Within r2SCAN+rVV10, defect chalcopyrite HgAl2Se4 in I-4 is found to have a magnetic moment per atom of 0.0 μB per atom.
Zn$_2$YbAs$_2$ in P$\bar{3}$m1, #164 was studied in r2SCAN, where its magnetic moment per atom equals 0.0 μB per atom.
GdHfN2 in R-3m was studied in r2SCAN, where its magnetic moment per atom equals 0.0 μB per atom.
Within r2SCAN, Pt$_7$Pd in Fm$\bar{3}$m, #225 (remark: the magnetic order is undecided) is found to have a magnetic moment per atom of 0.2 μB per atom.
Within r2SCAN, Ni2Co3O8 in C2/m is found to have a magnetic moment per atom of 0.0 μB per atom.
γ-tricalcium phosphate was studied in r2SCAN, where its magnetic moment per atom equals 0.0 μB per atom.
Ag$_2$Cs$_3$F$_6$ in C2/c, #15 was studied in r2SCAN+rVV10 (remark: the magnetic order is undecided), where its magnetic moment per atom equals 0.1 μB per atom.
Ca16BiMo15O48 in P1 was studied in r2SCAN+U, where its magnetic moment per atom equals 0.0 μB per atom.
FeIn12V3O28 in Imm2 was studied in r2SCAN, where its magnetic moment per atom equals 0.0 μB per atom.
Within r2SCAN+rVV10, CaSiO3 in P21/c is found to have a magnetic moment per atom of 0.0 μB per atom.
Within r2SCAN, RhNb$_{36}$Si$_{23}$ in Pmm2, #25 is found to have a magnetic moment per atom of 0.0 μB per atom.
In$_{15}$Ir$_{32}$ScB$_{32}$ in C2/m, #12 was studied in r2SCAN, where its magnetic moment per atom equals 0.0 μB per atom.
When GdTiGe (I4/mmm) is measured, the saturation moment per atom is 2.333 μB (polycrystal, 10 K, saturation magnetisation). Within r2SCAN, GdTiGe in I4/mmm is found to have a magnetic moment per atom of 3.0 μB per atom.
Within r2SCAN, Sr$_2$LiO$_2$Cl in R$\bar{3}$m, #166 is found to have a magnetic moment per atom of 0.0 μB per atom.
CuMgO2 in Cmme was studied in r2SCAN, where its magnetic moment per atom equals 0.0 μB per atom.
Experiment gives CoBa2Ge2O7 (P-421m) a saturation moment per atom of 0.275 μB (in a saturating field, in the basal plane, 4 K, magnetization). melilite-type CoBa$_2$Ge$_2$O$_7$ was studied in HSE06, where its magnetic moment per atom equals 0.0 μB per atom.
Within B3LYP, MnBi$_8$Lu$_7$O$_{32}$ in C2, #5 (remark: the magnetic order is undecided) is found to have a magnetic moment per atom of 0.1 μB per atom.
Re$_2$MoSe$_4$ in P1, #1 was studied in r2SCAN+rVV10, where its magnetic moment per atom equals 0.0 μB per atom.
K3Au3Tl2 in Cmcm was studied in r2SCAN, where its magnetic moment per atom equals 0.0 μB per atom.
Within r2SCAN, RuYSi in Pnma, #62 is found to have a magnetic moment per atom of 0.0 μB per atom.
Within r2SCAN, RhNi$_2$Hf in P4/mmm, #123 is found to have a magnetic moment per atom of 0.2 μB per atom.
Within r2SCAN, SrMn2As2 in I4/mmm is found to have a magnetic moment per atom of 0.0 μB per atom.
Ag$_2$LiNaGe$_2$ in Imm2, #44 was studied in r2SCAN, where its magnetic moment per atom equals 0.0 μB per atom.
ZrIn$_{31}$N$_{32}$ in Pm$\bar{3}$m, #221 was studied in r2SCAN, where its magnetic moment per atom equals 0.0 μB per atom.